Computed values

HfTi2C3 (#139) / SevenNet-l3i5 (machine-learned potential) / bulk modulus 241 GPa
Au (#225) / MS2 / density of states within about 0.2 eV of the Fermi level 0.280 states/eV per atom / mean Fermi velocity 13.52 10⁵ m/s
rock-salt CaS (Fm-3m), at 1 GPa / PBEsol / Poisson's ratio (Hill average) 0.229 / longitudinal speed of sound in a polycrystal 6.747 km/s / transverse speed of sound in a polycrystal 4.000 km/s / elastic Debye temperature 470.8 K
NaInO2 (#166), +1% uniaxial strain along [0001], other dimensions held / PBE0@PBE / calculated band gap 4.14 eV; vs lab value: unstrained NaInO2 (rhombohedral delafossite, R-3m): band gap = 3.9 eV (powder, diffuse reflectance spectroscopy)
TiSi2C3 (#156), +1.5% biaxial strain in the (0001) plane, other dimensions held / HSE06 / calculated smallest direct gap 2.169 eV
MgZnSSe (#25), +1.6% biaxial strain in the (010) plane / GLLB-SC / calculated smallest direct gap 3.567 eV
alpha-BeSO4 / r²SCAN / shear modulus (Hill average) 36.49 GPa / Young's modulus (Hill average) 81.82 GPa / elastic constant C11 88.45 GPa / elastic constant C12 -22.18 GPa / elastic constant C13 29.21 GPa
hexagonal Li3P (P63/mmc), +0.5% biaxial strain in the (11-20) plane / PBEsol / mean electron mass 0.29 m_e